Simulation summary

crystal & space group & case & observed & method & remark & result \\
\hline
ordered CsCl0.5Br0.5 & P4/mmm & +3% biaxial strain in the (001) plane & - & GGA-PBEsol & - & volume 37.6 Å³/atom \\
rutile-type chromium dioxide & - & started as rutile & volume = 9.50 Å³/atom (diffraction) & MACE-MPA-0 (machine-learned potential) & - & volume 10.1 Å³/atom \\
tin disulfide & - & free-standing 2D crystal & - & PET-MAD-S 1.6 (machine-learned potential) & - & mean in-plane Young's modulus of the sheet 67.93 N/m \\
Re3Mn3In2C2 & P-4m2 & -1.5% biaxial strain in the (001) plane & - & GGA-PBEsol & not the ground state & volume 12.7 Å³/atom \\